We ran r2SCAN+rVV10 on AgGaMgSe₃ [Cm, no. 8] and found that its volume is 25.1 Å³ per atom.
We ran r2SCAN+rVV10 on BNbTa₃ [Cmcm, no. 63] and found that its volume is 15.3 Å³ per atom.
We ran r2SCAN+rVV10 on SeTe₄Zn₅ [P3m1, no. 156] and found that its volume is 27.0 Å³ per atom.
When BeMgSe₂ [I4̄2d, no. 122] is calculated with r2SCAN+rVV10, the volume is 21.1 Å³ per atom.
When CoIn₈ [P4/nbm, no. 125] is calculated with r2SCAN, the volume is 24.9 Å³ per atom.
We ran r2SCAN+U on AgCu3V4O12 [Im-3] and found that its volume is 9.6 Å³ per atom. As measured, it has a volume of 9.64 Å³/atom (300 K, diffraction).
When Al₃PdTh [I4mm, no. 107] is calculated with r2SCAN, the volume is 19.7 Å³ per atom.
When paolovite (Pd₂Sn) is calculated with r2SCAN, the volume is 16.8 Å³ per atom.
When Ba2CrVO6 [P63/mmc] is calculated with r2SCAN+U, the volume is 12.6 Å³ per atom.
When MoTeSe [P-3m1] is calculated with r2SCAN+D4, the volume is 23.2 Å³ per atom.
When Al₂SnTe [I4̄2d, no. 122] is calculated with r2SCAN, the volume is 30.4 Å³ per atom.
We ran r2SCAN on CaZn(AsO₄)(OH) (calcium zinc arsenate hydroxide) [P2₁2₁2₁, no. 19] and found that its volume is 11.1 Å³ per atom. In experiments on it, the volume is 11.15 Å³/atom (diffraction).
When Cs₂SnF₆ (cesium hexafluorostannate(IV)) [P3̄m1, no. 164] is calculated with HSE06, the volume is 20.2 Å³ per atom.
When Y3Ga5O12 [Ia-3d] is calculated with r2SCANh, the volume is 11.5 Å³ per atom. When it is measured, the volume is 11.55 Å³/atom (diffraction).
We ran r2SCAN on NaCl-type cerium monoarsenide and found that its volume is 28.2 Å³ per atom. As measured, it has a volume of 27.82 Å³/atom (diffraction).
When O3-type sodium thiochromite is calculated with r2SCAN, the volume is 17.9 Å³ per atom. As measured, it has a volume of 17.67 Å³/atom (4 K, diffraction).
We ran r2SCAN on Co₂MnSn [Fm3̄m, no. 225] and found that its volume is 13.2 Å³ per atom. In the lab, it shows a volume of 13.57 Å³/atom (diffraction).
When BiSc3Te2 [Immm] is calculated with r2SCAN+D4, the volume is 25.7 Å³ per atom.
We ran r2SCAN on Ba6ThO8 [Fm-3m] and found that its volume is 22.1 Å³ per atom.
We ran r2SCAN+U on CrTaO₄ (chromium(III) tantalate) [I4₁md, no. 109] and found that its volume is 10.9 Å³ per atom.
We ran r2SCAN on Li₂Mn₃O₇ [P1̄, no. 2] and found that its volume is 9.8 Å³ per atom.
When V12AuGa3 [Pmmm] is calculated with PBEsol, the volume is 13.3 Å³ per atom.
When CrHf₂O₆ [P1̄, no. 2] is calculated with r2SCAN+U, the volume is 10.6 Å³ per atom.
We ran r2SCAN+rVV10 on NaSiS2 [P2/m] and found that its volume is 21.3 Å³ per atom.